Calculated properties

When Ni2B (dinickel boride) (space group P6_3/mmc, No. 194) is calculated with GGA-PBEsol, the volume is 9.0 Å³ per atom. In experiments on Ni2B (I4/mcm), the volume is 8.82 Å³/atom (diffraction).